ScZn2 (P63/mmc): theory against experiment

### Lattice constant a
| source | value | notes |
|---|---|---|
| expt. | 5.251 Å | single crystal, single-crystal diffraction |
| r2SCAN meta-GGA | 5.218 Å | calculated |

### Lattice constant c
| source | value | notes |
|---|---|---|
| expt. | 8.477 Å | single crystal, single-crystal diffraction |
| r2SCAN meta-GGA | 8.408 Å | calculated |